DFT results

crystal	space group	case	method	remark	result	observed
Ca2 Ir1 La1	Cmcm	-	vdW-DF-cx	-	crystallographic density D_x 5.71 g/cm^3; energy relative to competing phases 13 meV/atom; DOS(E_F) 0.50 per eV per atom	-
Mg4 Se1 Te3	P-4m2	-	r2SCAN with independent particles and G0W0's gap, where absorption reaches 1 per μm	-	photon energy at α = 1 × 10⁴ cm⁻¹ 3.99 eV	-
Ge6 Mn6 Tb1(20-21)	P6/mmm	-	DFT-r2SCAN	-	surface energy 1.4 J/m²	-
Sc3InS6	R3	-	derived from AMSET without the carriers' screening of phonons (r2SCAN's bands fitted to HSE06's, with spin-orbit coupling), and from the phonons' Boltzmann equation (r2SCAN)	-	maximum n-type thermoelectric figure of merit at 600 K (κ_L scaled from 300 K) 0.304	-
La2InTe	Cmcm	-	DFT-r2SCAN	-	crystallographic density D_x 6.38 g/cm^3; energy relative to competing phases 7 meV/atom; cohesion energy 4.39 eV/atom; DOS(E_F) 0.61 per eV per atom	-
Al1 Mn1 Th1	Imma	-	r2SCAN+rVV10	-	enthalpy of formation -0.3 eV/atom	-
Sc2(SeO3)3	P63/m	-	r2SCAN+rVV10	-	V/N 15 Å^3/atom	volume 15.68 Å³/atom (diffraction)
Cu2(PO4)F	C2/c	-	r2SCAN+U	-	net magnetization 0.0 μB/atom	-
Co2Mn3O8	Pmn21	(001) surface	DFT-r2SCAN	may be polar	surface energy 0.9 J/m²	-
ZnTiF6 (zinc hexafluorotitanate)	R-3	(01-12)-oriented surface	r2SCAN+U+rVV10	-	surface energy 0.5 J/m²	-
Li6 O7 V2	P-1	-	DFT-r2SCAN	-	crystallographic density D_x 3.18 g/cm^3; energy relative to competing phases 26 meV/atom; cohesion energy 4.98 eV/atom	-
CaIrO3-type ferric oxide	-	-	r2SCAN+U, with HSE06's ε∞	-	ε_s 41	Fe2O3 (haematite, R-3c): static permittivity 25
Zr2Si (dizirconium silicide)	I4/mcm	(001)-oriented surface	r2SCAN+rVV10	-	work function 4.3 eV	-
L12 triiron aluminide	-	-	DFT-r2SCAN	-	maximum on-site magnetic moment 2.58 μ_B; saturation magnetic polarisation J_s 1.74 T; magnitude of the spin polarization at the Fermi level 47 %; energy advantage of parallel spin alignment over the best alternative arrangement 136 meV per magnetic atom	Fe3Al (Fm-3m): ordered moment 2.14 μB (for Fe, Fe I site), saturation magnetisation 1.1 T (293 K)
CaFe2O4	Cmcm	-	DFT-HSE06	-	calculated minimum direct band gap 3.31 eV	CaFe2O4 (orthorhombic, Pnma): band gap 1.9 eV
hexagonal zinc telluride	P6_3mc	-	DFT-r2SCAN	-	largest eigenvalue of κ_lat (r2SCAN, phonon BTE, T = 300 K) 16.15 W/mK	-
Cs2TeO4 (cesium tellurate)	Pnma	-	r2SCANh	-	V/N 24 Å^3/atom	-
As3 S1 Sc4	Cmmm	-	DFT-r2SCAN	-	electron–phonon coupling constant times mean square phonon energy (r2SCAN, including any spin–orbit correction) 134 meV²; logarithmically averaged phonon energy ħω_log 25.0 meV	-
Sn1 W3	Pm-3n	-	DFT-r2SCAN	-	shear modulus 119 GPa; modulus of elasticity in tension 310 GPa	-
As1 Na2 O4 Rb1	I-42m	-	DFT-r2SCAN	-	shear modulus 24 GPa; modulus of elasticity in tension 61 GPa	-
chalcopyrite CuBSe2	-	-	DFT-HSE06	-	lattice thermal conductivity along the a axis at 300 K from the Boltzmann transport equation with HSE06 6.22 W/mK; lattice thermal conductivity along the b axis at 300 K from the Boltzmann transport equation with HSE06 6.22 W/mK; c-axis lattice thermal conductivity at 300 K from the Boltzmann transport equation with HSE06 7.06 W/mK; phonon MFP at 50% of cumulative κ_L at 300 K from the HSE06 Boltzmann transport equation 101.3 nm; average lattice thermal conductivity without isotope scattering at 300 K from the Boltzmann transport equation using HSE06 6.77 W/mK; Γ_4ph/Γ_total of heat-carrying phonons (HSE06, 300 K) 6.7 %	-
P2 Pr1 Zn2	P-3m1	-	isotropic Eliashberg theory in r2SCAN	-	r2SCAN-based isotropic Migdal–Eliashberg critical temperature corrected for spin-orbit interaction where applicable 0.9 K	-
Os3 Te8	R-3	-	r2SCAN+rVV10	-	net magnetization 0.0 μB/atom	-
Cd1 Mg4 Se5	P3m1	temperature: 900, carriers: electrons, doping: 19	DFT-r2SCAN	-	n-type power factor anisotropy at 900 K (AMSET, best-axis peak over worst-axis value at the same doping) 234.5; peak n-type ZT at 900 K with an assumed lattice thermal conductivity 0.15; electron DP constant 3.0 eV; ε_inf specified in the AMSET settings 4.6; static permittivity entered in the AMSET transport calculation 7.3; effective energy of the polar optical phonons 37 meV	-